Simulation summary

crystal, space group, system, theory, remark, volume [Å^3/atom], experimental value
orthorhombic GaAgPdPt, "Cmm2, orthorhombic", -, PET-MAD-S 1.6 (machine-learned potential), -, 15.3, -
triclinic AuBr3, "P-1, triclinic", 3 GPa, HSE06+D3, -, 27.2, AuBr3 (P21/c) at ambient pressure: volume = 30.66 Å³/atom (diffraction)
rock-salt ZrN, Fm-3m, +1.5% biaxial strain in the (111) plane, DFT-PBEsol, -, 12.0, unstrained ZrN (Fm-3m): volume = 11.99 Å³/atom (diffraction)
rhombohedral NiSiO3, "R3c, rhombohedral", -, DFT-r2SCAN, -, 8.4, -
monoclinic Bi3Pb2Zn2As, "C2, monoclinic", -, DFT-PBEsol, -, 32.8, -
monoclinic SnHgAg2STe3, "Cm, monoclinic", 2 GPa, DFT-HSE06, -, 30.0, -
monoclinic ZnHg2STe2, "Cm, monoclinic", -, PET-MAD-S 1.6 (machine-learned potential), -, 29.6, -
cubic AlN, "Fm-3m, cubic", -, DFT-r2SCAN, -, 8.2, AlN (P63mc): volume = 10.43 Å³/atom (diffraction)
trigonal Sn2S3Te, "P-3m1, trigonal", (0001) in-plane biaxial strain of -0.5%, HSE06+D3(BJ), -, 23.9, -
monoclinic Ge2STeSe2, "Cm, monoclinic", -, rVV10, -, 30.4, -
orthorhombic N, "Cmcm, orthorhombic", "ε_[010] = -1.5%, uniaxial", r2SCAN+D3(BJ), doubtful: two programs disagree under rev-vdW-DF2, 19.4, -
cubic BiCo4Mn4Sb3, "P-43m, cubic", -, DFT-r2SCAN, doubtful, 17.0, -